## ScAgOS (I-4m2)
SevenNet-l3i5 (machine-learned potential) results
remark: without LO-TO splitting
maximum zone-center phonon frequency (no LO-TO splitting): 422 1/cm

## Ba2GaTaO6 (Fm-3m)
SevenNet-l3i5+D3(BJ) (machine-learned potential) results
remark: without LO-TO splitting
maximum zone-center phonon frequency (no LO-TO splitting): 758 1/cm

## NaInRe2O8 (I-4)
SevenNet-l3i5 (machine-learned potential) results
remark: without LO-TO splitting
maximum zone-center phonon frequency (no LO-TO splitting): 931 1/cm

## NbSe2 (niobium(IV) selenide), two-dimensional structure, +1.2% in-plane biaxial strain
GFN1-xTB (tight binding) results
remark: without LO-TO splitting
maximum zone-center phonon frequency (no LO-TO splitting): 254 1/cm

## diamond cubic elemental silicon
PBEsol results
remark: without LO-TO splitting
maximum zone-center phonon frequency (no LO-TO splitting): 509 1/cm
experiment: highest zone-centre phonon = 15.56 THz, or 519 cm⁻¹ (diamond, Raman spectroscopy)

## trigonal ScAl2N3 (No. 156)
PET-OMAD-S (machine-learned potential) results
remark: without LO-TO splitting
maximum zone-center phonon frequency (no LO-TO splitting): 766 1/cm

## Fe5Pd4Pt (P4/mmm)
PET-OMat-S (machine-learned potential) results
remark: without LO-TO splitting
maximum zone-center phonon frequency (no LO-TO splitting): 243 1/cm

## ZnSnSSe (P3m1)
PBEsol results
remark: without LO-TO splitting
maximum zone-center phonon frequency (no LO-TO splitting): 328 1/cm

## hcp elemental ruthenium (No. 194)
PBE results
remark: without LO-TO splitting
maximum zone-center phonon frequency (no LO-TO splitting): 252 1/cm

## cubic rhenium(VI) oxide
PET-OMat-S (machine-learned potential) results
remark: without LO-TO splitting
maximum zone-center phonon frequency (no LO-TO splitting): 682 1/cm

## cubic ordered Sn0.125Si0.875 (No. 215)
revPBE results
remark: without LO-TO splitting
maximum zone-center phonon frequency (no LO-TO splitting): 468 1/cm

## cubic LiH (lithium hydride) (No. 225)
PBE results
remark: without LO-TO splitting
maximum zone-center phonon frequency (no LO-TO splitting): 590 1/cm
experiment: highest zone-centre phonon = 592 cm⁻¹ (zone-centre TO phonon)

## TiSiN2O (Cc), +1% uniaxial strain along [001]
PBEsol results
remark: without LO-TO splitting
maximum zone-center phonon frequency (no LO-TO splitting): 947 1/cm

## MgPbO2, two-dimensional structure
MACE-MPA-0 (machine-learned potential) results
remark: without LO-TO splitting
maximum zone-center phonon frequency (no LO-TO splitting): 535 1/cm

## In3GaSe4 (P3m1), -1% biaxial strain in the (0001) plane
PET-OMat-S+D3(BJ) (machine-learned potential) results
remark: without LO-TO splitting
maximum zone-center phonon frequency (no LO-TO splitting): 258 1/cm

## tetragonal Ba2SbTaO6 (No. 123)
MACE-MPA-0 (machine-learned potential) results
remark: without LO-TO splitting
maximum zone-center phonon frequency (no LO-TO splitting): 654 1/cm

## tetragonal GeBiSbS4 (No. 119)
LDA results
remark: without LO-TO splitting
maximum zone-center phonon frequency (no LO-TO splitting): 231 1/cm

## CdZn3S4 (Pm), -2.4% biaxial strain in the (100) plane
PBEsol results
remark: without LO-TO splitting
maximum zone-center phonon frequency (no LO-TO splitting): 354 1/cm

## Hg5S4Se (R3m)
Stillinger-Weber (force field) results
remark: without LO-TO splitting
maximum zone-center phonon frequency (no LO-TO splitting): 346 1/cm

## dicesium tin hexaiodide double perovskite
PBE results
remark: without LO-TO splitting
maximum zone-center phonon frequency (no LO-TO splitting): 151 1/cm

## rocksalt lead monosulfide, +1.5% biaxial strain parallel to (001), zero out-of-plane strain
PET-OMat-S (machine-learned potential) results
remark: without LO-TO splitting
maximum zone-center phonon frequency (no LO-TO splitting): 34 1/cm
experiment: unstrained PbS (Fm-3m): highest zone-centre phonon = 65 cm⁻¹ (at 300 K)

## rocksalt hafnium(IV) carbide (No. 225), ε_biax = -1% in the (001) plane
PBEsol results
remark: without LO-TO splitting
maximum zone-center phonon frequency (no LO-TO splitting): 480 1/cm

## rock-salt InAs (Fm-3m)
revPBE+D3(BJ) results
remark: without LO-TO splitting
maximum zone-center phonon frequency (no LO-TO splitting): 133 1/cm
experiment: InAs (zinc blende, F-43m): highest zone-centre phonon = 217.3 cm⁻¹ (300 K, Raman)

## rocksalt titanium(III) nitride (No. 225), ε_biax = -1.5% in the (001) plane
MEAM (force field) results
remark: without LO-TO splitting
maximum zone-center phonon frequency (no LO-TO splitting): 513 1/cm